First-principles data

Within PBEsol, the (110) surface of MnFe2Ni3 [Pmmm] (6.1 Å film) is found to have a surface energy of 2.4 J/m².
Within PBEsol, cubic ordered Sn$_{0.625}$Si$_{0.375}$ [#215] is found to have a cell volume per atom of 29 Å³ per atom.
The (11$\bar{2}$0) surface plane of rhombohedral ordered Hf$_{0.5}$Zr$_{0.5}$Se$_2$ [#166] (film 7.4 angstroms in thickness) was studied in PBEsol, where its average distance from each atom to its closest neighbor equals 2.624 Å, its distance between the top and bottom atomic planes of the slab equals 5.333 Å and its minimum atomic pair distance r$_{min}$ equals 2.603 Å.
The (001) surface plane of tetragonal FeCrAs [#129] (film 11.7 angstroms in thickness) was studied in PBEsol (remark: doubtful), where its calculated band gap equals 0.0 eV. Measurements on bulk FeCrAs (P-62m) find a band gap of 0 eV (metallic, no gap).
Within PBEsol, monoclinic Cd$_4$Mg$_2$SeTe$_5$ [#8] is found to have a calculated band gap of 1.0 eV.
Within MS2, a germanium substitutional on silicon (GeSi) (next to 3 Si and 1 Sn) in rhombohedral ordered Sn$_{0.25}$Si$_{0.75}$ [#160] (1 in every 21 substituted) (remark: doubtful: it includes the strain energy of another functional's geometry) is found to have a substitutional energy of -0.1 eV.
Within PBE+D2, a thin film exposing the (0001) face of SnMn$_3$ (t ≈ 8 Å, outermost Mn atoms replaced with Ni) is found to have a net spin moment of 1.2 μB per atom.
Within PBE, the (001) surface plane of monoclinic Al$_4$GeO$_8$ [#12] (film 22.9 angstroms in thickness) is found to have an ionization potential (IP) of 6.6 eV.
Within HSE06@PBE, a two-dimensional (2D) nanosheet of tetragonal lead(II) oxide (2L) is found to have an EA of 2.2 eV.
orthorhombic NbTaVC$_3$ [#44] was studied in LDA, where its near-Fermi-level density of states (DOS, window half-width ≈ 0.2 eV) equals 0.437 states/eV per atom.
BiSb3Se6 [R3m] was studied in PET-MAD-S 1.6+D3(BJ) (machine-learned potential), where its G$_H$ equals 21.75 GPa, its E$_{VRH}$ equals 54.72 GPa, its single-crystal elastic constant C11 equals 77.94 GPa, its single-crystal elastic constant C12 equals 22.87 GPa, its single-crystal elastic constant C13 equals 23.96 GPa and its single-crystal elastic constant C33 equals 48.89 GPa.
The (110) surface of thortveitite-type Mg2As2O7 [C2/m] (15.5 Å film) was studied in PBE, where its EA equals 4.5 eV.
Within PBEsol, tetragonal Th$_2$O$_2$SeS [#99] (remark: doubtful) is found to have a total (electronic + ionic) dielectric constant of 25.
Within PBE, the (100) surface plane of orthorhombic PdPtGeSi [#31] (film 7.2 angstroms in thickness) is found to have an average distance from each atom to its closest neighbor of 2.433 Å, a distance between the top and bottom atomic planes of the slab of 5.706 Å and a minimum atomic pair distance r$_{min}$ of 2.385 Å.
A thin film exposing the (11$\bar{2}$0) face of In$_2$SbBi (film thickness ~7 Å, {110}-oriented with respect to the parent cubic axes, As in place of the outermost Bi) was studied in HSE06, where its calculated band gap equals 0.8 eV.
The (001) surface plane of tetragonal stannous fluoride (film 10.2 angstroms in thickness) was studied in PBEsol, where its average distance from each atom to its closest neighbor equals 2.089 Å, its distance between the top and bottom atomic planes of the slab equals 8.081 Å and its minimum atomic pair distance r$_{min}$ equals 2.062 Å.
The (110) surface of zinc-blende SiGe [F-43m] (6.0 Å film, hydrogen-capped) was studied in SCAN, where its EA equals 3.1 eV.
Within r²SCAN, a two-dimensional (2D) nanosheet of rhombohedral cadmium chloride [#166] (thickness 1 layer) is found to have an ionization potential (IP) of 8.4 eV.
Within PET-MAD-S 1.6 (machine-learned potential), tetragonal GaZr$_2$ [#140] is found to have a cell volume per atom of 21 Å³ per atom. As measured, it has a volume of 20.39 Å³/atom (diffraction).
A gallium substitutional on zinc (GaZn) in wurtzite zinc sulphide [#186] (5.56% Ga doping) was studied in PBEsol, where its lattice constant a equals 3.798 Å, its lattice parameter c equals 6.234 Å, its average distance from the impurity site to the 4 nearest atoms equals 2.452 Å and its atomic volume change ΔΩ/Ω$_0$ equals 1.344 %.
Within PBEsol, the (001) surface plane of monoclinic ordered Ge$_{0.4}$Si$_{0.6}$ [#12] (film thickness: 5.3 Å, termination: H) is found to have an EA of 3.1 eV.
A thin film exposing the (111) face of In$_3$Y (t ≈ 10 Å, outermost In atoms replaced with Al) was studied in WC (remark: doubtful), where its near-Fermi-level density of states (DOS, window half-width ≈ 0.2 eV) equals 0.603 states/eV per atom.
Within PBE, the (100) surface plane of tetragonal ordered Hf$_{0.5}$Ti$_{0.5}$O$_2$ [#119] (film 3.9 angstroms in thickness) is found to have an EA of 3.4 eV.
A two-dimensional (2D) nanosheet of Ta$_3$Te$_4$S$_2$ was studied in LDA (remark: doubtful: it includes the strain energy of another functional's geometry), where its mixing energy relative to isostructural TaS$_2$ and TaTe$_2$ sheets equals 5.924 meV atom⁻¹.
A tantalum substitutional on molybdenum (TaMo) (site 2 of 2) in trigonal Mo$_2$W$_3$C$_2$P$_3$ [#156] (16.7% Ta doping) was studied in PBEsol, where its near-Fermi-level density of states (DOS, window half-width ≈ 0.4 eV) equals 0.347 states/eV per atom.
The (110) surface plane of orthorhombic ordered W$_{0.5}$Mo$_{0.5}$ [#67] (film 6.4 angstroms in thickness) was studied in PBEsol, where its surface energy equals 3.7 J/m².
Within HSE06, the (11$\bar{2}$0) surface plane of CuPt-ordered In$_{0.5}$Ga$_{0.5}$As [#160] (film 4.2 angstroms in thickness) is found to have a calculated band gap of 2.3 eV. Experimentally, In0.5Ga0.5As (alloy, F-43m) has a band gap of 0.72 eV (polycrystal, 300 K, direct, n = 5e16 to 2.5e18 cm-3, photoconductivity).
Within vdW-DF-cx, Bi substituting for Ge in β-Ge3N4 [P63/m] (1 in 12) (remark: doubtful) is found to have a total spin moment m$_s$ of the cell of 0.500 μB and a largest local magnetic moment (spin contribution) of 0.102 μB.
A neutral sulfur vacancy (VS) in tetragonal ordered ZnS$_{0.5}$Se$_{0.5}$ [#115] (biaxially strained by -1% in the (001) plane, cell of 32 atoms) was studied in PBE, where its average displacement of first-nearest-neighbor atoms away from the defect site equals -0.071 Å and its largest displacement of a host atom equals 0.651 Å.
Within PBEsol, cubic B$_4$SbAs$_3$ [#215] is found to have a cell volume per atom of 15 Å³ per atom.
Within PBEsol, monoclinic AgKSb$_2$S$_4$ [#5] is found to have a heat of formation of -0.4 eV atom⁻¹.
Within PET-OMat-S+D3(BJ) (machine-learned potential), a two-dimensional (2D) nanosheet of orthorhombic ordered WS$_{1.5}$Se$_{0.5}$ [#31] (2L) is found to have an energy of cleavage of 0.6 J/m².